With PBEsol, we obtain for Sn3Pd2 in P6_3/mmc an elastic constant C33 of 172.7 GPa, an elastic constant C44 of 39.56 GPa, a Poisson's ratio (Hill average) of 0.355, a longitudinal speed of sound in a polycrystal of 4.052 km/s, a transverse speed of sound in a polycrystal of 1.920 km/s and an elastic Debye temperature of 232.6 K. Calculations on V4Se3S in Pm with PBEsol yield a volume of 15 Å³ per atom. Calculations on a neutral zinc self-interstitial in Zn2Cd3Mg3S8 in P-4 (32-atom cell) with HSE06 yield a calculated widest gap near the Fermi level of 1.512 eV and a calculated gap between filled and empty levels of 1.015 eV. With HSE06, we obtain for substitutional tantalum on the magnesium site in Al2MgO4 in Cmcm (1 in 10) a calculated widest gap near the Fermi level of 4.851 eV, a calculated gap between filled and empty levels of 1.776 eV, a net spin moment of the cell of 1 μB and a largest spin moment on one atom of 0.532 μB. When MgTa2O6 (P42/mnm) is measured, the optical gap is 4.28 eV (at an unstated temperature, from the absorption edge in transmission, on a single crystal). With r2SCAN+rVV10, we obtain for Ag substituting for Mg in MgTa2O6 in P42/mnm (1 in 4) a calculated widest gap near the Fermi level of 2.207 eV and a calculated gap between filled and empty levels of 0.000 eV. Calculations on LiFeHf2O6 in R3 with r2SCAN yield a net magnetic moment of 0.5 μB per atom. Calculations on Al2CuIr in Cmme with r2SCAN yield a density of states within about 0.4 eV of the Fermi level of 0.085 states/eV per atom. With PBEsol, we obtain for GaZnAl2Ni3 in C2/m a calculated band gap of 0.0 eV. With WC, we obtain for Pt2Pd4Ge3 in Amm2 (remark: doubtful: it includes the strain energy of another functional's geometry) a formation energy of -0.5 eV per atom. Calculations on Cd3K3OCl8 in P1 (close pair) with HSE06 (remark: doubtful: it includes the strain energy of another functional's geometry) yield an interaction energy of the pair (negative for attraction) of 0.620 eV. Calculations on a neutral phosphorus monovacancy in CaP2O4H4 in C2/c (44-atom cell) with vdW-DF-C09 yield a calculated widest gap near the Fermi level of 2.735 eV and a calculated gap between filled and empty levels of 1.168 eV. Calculations on a (110)-oriented slab of Zn5Cu4Pd (about 8 Å thick) with PBEsol yield a work function of 4.7 eV. Calculations on a neutral Zn vacancy (site 2 of 4) in Cd3Zn4S7 in Cm (28-atom cell, from the pure elements) with LDA (remark: doubtful: it includes the strain energy of another functional's geometry) yield a formation energy of 4.3 eV. With MACE-MPA-0 (machine-learned potential), we obtain for Mg4CaGe3 in P4/mmm a volume of 22 Å³ per atom. Calculations on RhNiGe in F-43m with HSE06 yield a volume of 14 Å³ per atom. Calculations on the (110) face of ZnHgS2 in Pmn2_1 (10.6 Å film) with r2SCAN yield an ionization potential of 6.1 eV. Calculations on a neutral iodine-on-thallium antisite defect in a sheet of TlLaI (24-atom cell) with optB88-vdW (remark: doubtful) yield a work function of 4.3 eV. Calculations on a sheet of NbSe2Cl2 in P-1 (1 layer) with HSE06+D3 yield a mean electron effective mass of 1.32 electron masses. Experiment gives TiPbO3 (P4mm) a = 3.902, c = 4.156 Å (tetragonal perovskite, single crystal, 298 K, neutron diffraction). Calculations on tetragonal TiPbO3 with r2SCAN yield a lattice constant a of 3.867 Å and a lattice constant c of 4.364 Å. With SevenNet-l3i5 (machine-learned potential), we obtain for Ga3Ag3Ca in P2_1/m a lowest optical phonon at the zone centre (negative if imaginary) of 35.26 cm⁻¹. Calculations on substitutional arsenic on the vanadium site in A15 AuV3 (1 in 24) with PET-OMAD-S (machine-learned potential) yield a substitution energy of 0.2 eV. With r2SCAN, we obtain for Ga3PtBa in I4mm a formation energy of -0.7 eV per atom. With PBEsol, we obtain for Be3MgTe4 in P-43m a hole mass (harmonic mean over directions) of 0.334 m_e, a highest zone-centre vibration of the computed cell of 486.1 cm⁻¹ and an energy of mixing from BeTe and MgTe in the F-43m structure of 66.81 meV/atom. Calculations on In6CuSb2 in P-62m with MACE-MPA-0 (machine-learned potential) yield a volume of 26 Å³ per atom. With r2SCAN+rVV10, we obtain for substitutional zirconium on the vanadium site in V2ScB6 in P6/mmm (1 in 12) a substitution energy of -0.4 eV. With HSE06, we obtain for Pt2Sn2HfS10 in P3m1 a calculated widest gap near the Fermi level of 1.004 eV and a calculated gap between filled and empty levels of 1.004 eV. With HSE06, we obtain for substitutional indium on the silicon site in Mn5Si3-type Zr5Si3 in P6_3/mcm (1 in 12) a substitution energy of 1.8 eV. Calculations on a neutral Se vacancy (next to 1 Al, 1 In and 1 Zn) in Zn3InAlSe6 in R3 (33-atom cell, from the pure elements) with r2SCAN yield a formation energy of 2.6 eV. With HISS, we obtain for a (100)-oriented slab of MgBa2F6 (about 8 Å thick (on the ordered crystal's own axes), with Br for the outermost F) a calculated smallest direct gap of 5.973 eV. Calculations on Au6Pd2SrBa7 in Fmm2 with MACE-MPA-0 (machine-learned potential) yield a shear modulus (Hill average) of 14.00 GPa, a Young's modulus (Hill average) of 36.32 GPa, a highest zone-centre vibration of the computed cell of 99.72 cm⁻¹, an energy of mixing from Sr4PdAu3 and Ba4PdAu3 in the Pmm2 structure of 4.126 meV/atom, a Poisson's ratio (Hill average) of 0.297 and a longitudinal speed of sound in a polycrystal of 2.532 km/s. With r2SCAN-L, we obtain for Ni4Ru2WVSi10 in C2 (remark: doubtful: it includes the strain energy of another functional's geometry) a formation energy of -0.2 eV per atom. Calculations on substitutional rhenium on the silicon site in 1T-SiTe2 (25% Re) with r2SCAN yield a density of states within about 0.4 eV of the Fermi level of 0.615 states/eV per atom.